GGA-PBEsol gives Hf3ZrSb2As2 (P-3m1) (+1.5% biaxial strain in the (10-10) plane) a strain-induced change in total energy of 5.149 meV atom⁻¹ and a direction-averaged in-plane stress σ_ip (positive for tension) of 2.672 GPa. PET-OMAD-S (machine-learned potential) predicts that Tl2Cu2STe (#38) has a frequency of the lowest Γ-point optical mode (negative values denote imaginary frequencies) of -44.74 cm^-1. GGA-PBEsol gives YSc2AlN4 (#8) a volume per atom of 11 Å³ per atom. HSE gives Pt5PbGe (P4/mmm) a K_0 of 199 GPa. r²SCAN predicts that SnGe5 (#11) (+1.5% (001) biaxial strain) has an average DOS within approximately ±0.4 eV of the Fermi level of 0.054 states/eV per atom, a strain-induced change in total energy of 4.325 meV atom⁻¹ and a direction-averaged in-plane stress σ_ip (positive for tension) of 2.042 GPa. MGGAC gives Y2Co5P2 (#123) an average DOS within approximately ±0.2 eV of the Fermi level of 0.383 states/eV per atom, a spin polarisation near the Fermi level of 12.69 % and a largest atomic spin magnetic moment of 1.500 μB. GGA-PBEsol predicts that LiSmPd2P2 (#164) (uniaxial [1-100] strain of +1.2%) has a mean transverse strain ε_trans of -0.429 %. GGA-PBEsol gives SrHgGeSe4 (#40) (at 1 gigapascals) a calculated VBM–CBM gap of 1.0 eV. Experiment gives SrHgGeSe4 (Ama2) at ambient pressure an optical gap of 2.42 eV (at an unstated temperature). r²SCAN gives Pb4S2SeTe (#166) (R-3m site ordering, fraction of unlike pairs = 20%) a CBM effective mass of 0.24 m_0. r²SCAN predicts that tetragonal Nb4N3 (+2.25% shear deformation between [001] and [100]) has a calculated VBM–CBM gap of 0.0 eV. In the lab, unstrained NbN0.75 (alloy) shows a band gap of 0 eV (metallic, no gap). PET-OMat-S (machine-learned potential) predicts that Rh4Ru (#166) has a ΔE_f of 0.0 eV/atom. GGA-PBEsol gives In5AlN4As2 (#156) (at the lattice parameters of In5AlN4P2) a calculated VBM–CBM gap of 0.0 eV. MACE-MPA-0 (machine-learned potential) gives Sr5N2Se2 (#12) (-1.5% (001) biaxial strain) a volume per atom of 27 Å³ per atom. MS2 predicts that CsRbSn2O3 (R-3m) has a calculated direct gap E_g,dir of 1.308 eV. RPA@r2SCAN predicts that ZrPdPtTl (#216) has a ΔE_f of -0.6 eV/atom. r²SCAN predicts that Au5In (P2/m) has an average DOS within approximately ±0.2 eV of the Fermi level of 0.285 states/eV per atom and a total energy with respect to the R32 structure of 3.33 meV atom⁻¹.